AlZn5SeTe5 [P1] (two solute atoms far from each other) was studied in r²SCAN+D4 (remark: doubtful), where its binding energy E_b of the defect pair (negative for attraction) equals 0.114 eV.
A sheet of HfTaSe2Te2 [P2/m] (1L nanosheet) was studied in LDA (remark: doubtful: it includes the strain energy of another functional's geometry), where its ΔH_f equals -0.73 eV atom⁻¹.
An Au-for-Ag substitution (AuAg) in BaAg2Al [P6_3/mmc] (1/16 substitution) was studied in r2SCAN, where its near-Fermi-level density of states (DOS, window half-width ≈ 0.4 eV) equals 0.513 states/eV per atom.
Within Hartree-Fock, Be substituting for Si in Bi4Si3O12 [I-43d] (1 in 6) is found to have a net spin magnetic moment per cell of 2 μ_B and a largest single-site spin moment (m_max) of 0.295 μ_B.
Within WC, Pt2CuIn4(11-20) [R-3m] (10.7 Å thin film) (remark: doubtful: it includes the strain energy of another functional's geometry) is found to have a γ_surf of 0.97 J/m^2.
A (100) film of Fe4Pd4Ni5 (~9 Å thick, indexed on the ordered crystal's axes, outermost Fe replaced by Mn) was studied in HSE06, where its largest single-site spin moment (m_max) equals 4.286 μ_B.
Pd5Zn6(110) [C2/m] (10.5 Å thin film) was studied in r²SCAN+D3(BJ), where its near-Fermi-level density of states (DOS, window half-width ≈ 0.2 eV) equals 0.312 states/eV per atom.
Within MACE-MPA-0 (machine-learned potential), LaYPd2In4 [Amm2] is found to have a ΔH_f of -0.67 eV atom⁻¹.
Ge substituting for Al (9-fold site) in PdAl3 [Pnma] (1 in 24) was studied in r2SCAN, where its lattice parameter a equals 6.626 Å, its lattice parameter b equals 7.825 Å, its unit cell dimension c equals 5.016 Å, its mean dopant-site bond length (CN = 9) equals 2.785 Å and its atomic volume change ΔΩ/Ω_0 equals 0.275 %.
Within PBEsol, Rh2O3(100) [Pbcn] (14.5 Å thin film) is found to have an electron affinity of 4.33 eV.
A Mn-for-Ru substitution (MnRu) in Ru2Cl5I [Amm2] (1/8 substitution) was studied in r²SCAN+rVV10 (remark: doubtful), where its net spin magnetic moment per cell equals 1.51 μ_B.
Within HSE06, Li3Ba2TaN4(001) [C2/c] (4.8 Å thin film) is found to have a γ_surf of 0.79 J/m^2.
Within PBEsol, AgInTe2 [P3m1] is found to have a lattice parameter a of 4.546 Å, a unit cell dimension c of 7.367 Å, a mass density of 6.018 g cm⁻³, a nearest-neighbor distance averaged over all atoms of 2.732 Å and a shortest interatomic distance of 2.689 Å. Experiment gives AgInTe2 (chalcopyrite, I-42d) a density of 6.12 g/cm³ (X-ray).
W substituting for Pt (site 3 of 3) in Pt3Al [P4/mbm] (1 in 24) was studied in PBEsol, where its substitution energy E_sub equals 1.18 eV.
An As-for-Te substitution (AsTe) in SrAg2Te2 [I4/mmm] (1/18 substitution) was studied in PET-OMAD-S (machine-learned potential), where its substitution energy E_sub equals 0.66 eV.
CsRbScAgF6 [R3] was studied in SevenNet-l3i5 (machine-learned potential), where its bulk modulus B equals 42 GPa.
CrFe4Rh [F-43m] was studied in PBEsol (remark: doubtful), where its cell volume per atom equals 11.5 Å³ per atom.
Within r2SCAN, nadorite (PbSbO2Cl) is found to have a cell volume per atom of 19.0 Å³ per atom. In experiments on it, the volume is 18.69 Å³/atom (diffraction).
CaPtCuGa2 [I-4m2] was studied in vdW-DF-cx, where its near-Fermi-level density of states (DOS, window half-width ≈ 0.2 eV) equals 0.489 states/eV per atom.
Li3LuBr6 [C2] was studied in optB88-vdW, where its theoretical maximum gap around the Fermi energy equals 4.489 eV and its theoretical HOMO-LUMO energy gap ΔE_HL equals 4.489 eV.
Within PBEsol, a neutral Si vacancy (4-fold site) in NpIr2Si2 [Cmme] (30-atom cell) (remark: not the ground state) is found to have an average outward displacement of the defect's nearest neighbors of -0.577 Å and a largest displacement of a host atom of 0.585 Å.
LaTi7Ni4 [I-4m2] (middle dopant pair) was studied in HSE06 (remark: doubtful: it includes the strain energy of another functional's geometry), where its binding energy E_b of the defect pair (negative for attraction) equals -0.735 eV.
Within HSEsol+SOC, PdHg(001) [P2_13] (7.8 Å thin film) is found to have a near-Fermi-level density of states (DOS, window half-width ≈ 0.2 eV) of 0.287 states/eV per atom.
Within PBEsol, Cu3AsS4 [Fmm2] is found to have a theoretical VBM–CBM gap of 0.00 eV. As measured, Cu3AsS4 (Pmn21) has a band gap of 1.24 eV.
WIrRh(010) [P2_1/m] (4.3 Å thin film) was studied in r2SCAN, where its vacuum work function equals 5.01 eV.
Within HSE06, a neutral Si vacancy in V6WSi [Pm-3] (32-atom cell) is found to have a near-Fermi-level density of states (DOS, window half-width ≈ 0.4 eV) of 0.697 states/eV per atom.
Within PBEsol, a (110) film of CoPt5 (about 8 Å thick ({100} on the underlying cubic axes), with Ir for the outermost Co) is found to have a theoretical VBM–CBM gap of 0.00 eV.
Within B1WC, clinopyroxene MgGeO3 [C2/c] is found to have a theoretical maximum gap around the Fermi energy of 4.323 eV and a theoretical HOMO-LUMO energy gap ΔE_HL of 4.323 eV. Experiment gives MgGeO3 (Pbca) an optical gap of 5.68 eV (polycrystal, 295 K, diffuse reflectance).
CoPS(001) [P2_1/c] (13.3 Å thin film) was studied in HISS, where its theoretical lowest direct bandgap equals 1.637 eV.
Within PBEsol, Ag3In7Sn2 [P3m1] is found to have a lattice parameter a of 3.224 Å and a unit cell dimension c of 30.91 Å.
Within HSE06, SnSeTe(010) [Pnma] (6.0 Å thin film) (remark: doubtful: this k-mesh is coarse for a metal) is found to have an electron affinity of 4.41 eV.
Within HSE06, CaYIr [F-43m] (remark: doubtful: it includes the strain energy of another functional's geometry) is found to have a ΔH_f of -0.52 eV atom⁻¹.